First-principles data

formula; space group; system; functional; result; expt.
monoclinic WTaS5; #7; no spin; r2SCAN+rVV10; mean atomic volume 19 Å^3/atom; -
monoclinic Y2CaBa2C3; #12; -; r²SCAN; mean atomic volume 24 Å^3/atom; -
Ge2ON2; P-1; -; r²SCAN; mean atomic volume 10 Å^3/atom; Ge2ON2 (Cmc21): volume = 13.68 Å³/atom (diffraction)
rhombohedral CoSbO3; #148; -; r2SCAN+U+rVV10; "crystallographic density Dx 5.81 g/cm³; decomposition energy (negative if stable) 48 meV per atom"; -